Within r2SCAN, for the best-conducting or the mean polarisation, the Mg-Pd compound Mg₂Pd in P6₂22, No. 180 is found to have a lowest plasmon energy (best-conducting or mean polarization) of 10.02 eV.
Within r²SCAN, C49 ZrSi₂ (spin-orbit: if heavy) is found to have a line resistivity at 8 nm linewidth and 300 K (square cross-section, r2SCAN with any spin-orbit coupling correction) of 32.6 μΩ cm.
K2In2BiSb in P4/nmm was studied in GGA-PBEsol, where its crystal density equals 4.87 g/cm³, its formation energy ΔE_cp relative to the most competing phases equals 32 meV per atom and its electronic DOS g(E_F) equals 0.29 per eV per atom.
Within r2SCAN+rVV10, the yttrium palladium germanide YPdGe₂ in Cmcm, No. 63 is found to have a formation enthalpy of -0.78 eV atom⁻¹.
PbSr₂Si₃O₉ in P-1, No. 2 (temperature: 300) was studied in Boltzmann equation in PET-MAD, on a structure that the potential relaxed and DFT didn't, where its average κ_L at room temperature (MLIP, BTE) equals 1.39 W m-1 K-1, its MLIP-BTE lattice thermal conductivity κ_L in the best-conducting direction at room temperature equals 2.08 W m-1 K-1, its lattice contribution to the thermal conductivity at room temperature, minimized over direction (Boltzmann equation, ML interatomic potential) equals 0.92 W m-1 K-1, its max-to-min anisotropy ratio of the phonon thermal conductivity at room temperature from BTE calculations with a machine-learned force field equals 2.27, its mean phonon thermal conductivity κ_ph at room temperature for isotopically pure material (Boltzmann transport, machine-learned force field) equals 1.39 W m-1 K-1 and its average fractional linewidth Γ/ω at room temperature from the phonon BTE with an ML potential equals 2.67 %.
Pt2WO4 in C2/c was studied in r²SCAN, where its ρ(300 K) equals 8.6 μΩ cm.
Al₂Ga₂Au₃CuTe₈ in P-4, No. 81 (temperature: 300) was studied in r2SCAN+rVV10, where its lattice contribution to the thermal conductivity at room temperature, maximized over direction (Boltzmann equation, r2SCAN functional) equals 0.41 W m-1 K-1, its average LTC at room temperature excluding isotope scattering, from r2SCAN Boltzmann transport calculations equals 0.39 W m-1 K-1, its four-phonon scattering rate of heat-carrying phonons normalized to their total rate at room temperature (Boltzmann equation, r2SCAN functional) equals 26.2 %, its phonon MFP at 50% of cumulative κ_L at room temperature from the Boltzmann transport equation with r2SCAN equals 4.2 nm, its κ_ph,a (300 K, r2SCAN BTE) equals 0.41 W m-1 K-1 and its b-axis lattice thermal conductivity at room temperature from the Boltzmann transport equation with r2SCAN equals 0.41 W m-1 K-1.
the strontium zirconium selenide SrZrSe₃ in Pnma, No. 62 was studied in HSE, where its Δn at 248 nm (HSE06 bands) equals 0.199 and its n(248 nm, HSE06) equals 2.56.
Experiment gives NaMnAs (P4/nmm) an ordered moment of 4 μB (tetragonal Cu2Sb-type, powder, for Mn, neutron diffraction). the sodium manganese arsenide NaMnAs in P4/nmm, No. 129 was studied in r²SCAN, where its largest site-resolved magnetic moment equals 3.96 μ_B, its μ_0M_s equals 0.00 T and its magnetic energy difference ΔE = E_other − E_FM (lowest-energy other order) equals -461 meV per magnetic atom.
Within r²SCAN, the gallium sulfide GaS in R3m, No. 160 is found to have a shear modulus of 17 GPa and a Young's modulus E of 42 GPa.
Bi₃CaGe₃As₅O₂₄ in P3, No. 143 was studied in r²SCAN, where its shear modulus equals 74 GPa and its Young's modulus E equals 191 GPa.
the W-Ir-Al compound W₄IrAl₂ in I4/mmm, No. 139 was studied in SCAN, where its formation enthalpy equals -0.29 eV atom⁻¹.
Within r2SCAN+D4, Si2Te3 in R-3m is found to have a magnetic moment of 0.00 μ_B/atom.
Within r2SCAN+U, the silver bismuth nickel oxide Ag₂BiNi₃O₈ in P4₃32, No. 212 is found to have a calculated bandgap energy of 0.00 eV.
When HfSiO4 (I41/amd) is measured, the thermal conductivity is 13.3 W/(m K) (polycrystal, 97.6% dense, 303 K, laser flash and hot disk). Within HSE, HfSiO4 in I41/amd (temperature: 300) is found to have a lattice contribution to the thermal conductivity at room temperature, maximum over all directions (Boltzmann transport, HSE06) of 21.74 W m-1 K-1, an average isotopically pure lattice thermal conductivity at room temperature (BTE, HSE06) of 19.55 W m-1 K-1, a fraction of the scattering of heat-carrying phonons arising from four-phonon (4ph) processes in an HSE06 Boltzmann transport calculation at room temperature of 3.1 %, a thermal-conductivity-weighted median phonon mean free path at room temperature from HSE06 BTE calculations of 77.9 nm, a lattice contribution to the a-axis thermal conductivity at room temperature (HSE06 + BTE) of 18.26 W m-1 K-1 and a κ_L along b at room temperature (BTE, HSE06) of 18.26 W m-1 K-1.
CsHf2V3O12 in R-3c (temperature: 300) was studied in r2SCAN+U, where its phonon thermal conductivity κ_ph in the direction where it is highest, from the Boltzmann equation with r2SCAN+U at room temperature equals 1.02 W m-1 K-1, its κ_l,avg (300 K, isotopically pure, BTE, r²SCAN+U) equals 0.98 W m-1 K-1, its four-phonon scattering fraction for heat-carrying modes at room temperature from the Boltzmann transport equation with r2SCAN+U equals 35.7 %, its thermal-conductivity-weighted median phonon mean free path Λ_50 at room temperature (Boltzmann transport, r2SCAN with Hubbard U) equals 2.0 nm, its BTE-calculated LTC along the a axis at room temperature using r2SCAN+U equals 0.96 W m-1 K-1 and its κ_lat,b (300 K, BTE, r²SCAN+U) equals 0.96 W m-1 K-1.